When Ge2SiO6 [C2/c] is calculated with r²SCAN, the static dielectric constant is 4.7.
When selenium disulphide [#1] is calculated with r²SCAN and r²SCAN+rVV10, the static dielectric constant is 5.4.
We ran r²SCAN on Nb2Ba4TeO12 [#160] and found that its static dielectric constant is 29.0.
When BaMn2P4O14 [#2] is calculated with r²SCAN+U and HSE06, the static dielectric constant is 7.4.
We ran r²SCAN and PBEsol+U on SnCr2Ag2S6 [#12] and found that its static dielectric constant is 10.3.
When Pd2MnZn2O8 [#12] is calculated with r²SCAN and HSE06, the static dielectric constant is 12.9.
When YBa3Sb3 [#15] is calculated with r²SCAN and r²SCAN+rVV10, the static dielectric constant is 19.9.
When HfZrSi2O8 [I-4m2] is calculated with r²SCAN, the static dielectric constant is 12.0.
We ran r²SCAN on orthorhombic perovskite GaYO3 and found that its static dielectric constant is 19.0.
We ran r²SCAN on ScSrPO [#26] and found that its static dielectric constant is 10.9.
We ran r²SCAN on monoclinic dibarium magnesium disilicate and found that its static dielectric constant is 8.8. In the lab, it shows a static permittivity of 8 (polycrystal, microwave dielectric measurement).
We ran r²SCAN+U and HSE06 on CaVF6 [P-1] and found that its static dielectric constant is 6.2.
When Al4CaS7 [#31] is calculated with r²SCAN, the static dielectric constant is 7.5.
We ran r²SCAN on Pd3Ca2O8 [#12] and found that its static dielectric constant is 10.6.
We ran r²SCAN and r²SCAN+rVV10 on GaAlTe2 [P-6m2] and found that its static dielectric constant is 9.3.
We ran r²SCAN on SnMgAg2S4 [#111] and found that its static dielectric constant is 8.5.
When BiCdS2Br [C2/m] is calculated with r²SCAN, the static dielectric constant is 31.5.
When MgGa2S4 [I-4] is calculated with r²SCAN, the static dielectric constant is 7.7.
When Cu8Fe2O5(PO4)4 [C2] is calculated with r²SCAN+U and HSE06, the static dielectric constant is 11.6.
When Mn5MgSe6 [#12] is calculated with r²SCAN and PBEsol+U, the static dielectric constant is 24.5.
We ran r²SCAN on CaC2-III [C2/m] and found that its static dielectric constant is 8.8.
When Sr4(CN2)N2 [Pnma] is calculated with r²SCAN, the static dielectric constant is 18.6.
We ran r²SCAN+U and HSE06 on Nb2NiMg2O8 [#15] and found that its static dielectric constant is 14.9.
When BaLaAlO4 [P212121] is calculated with r²SCAN, the static dielectric constant is 19.5.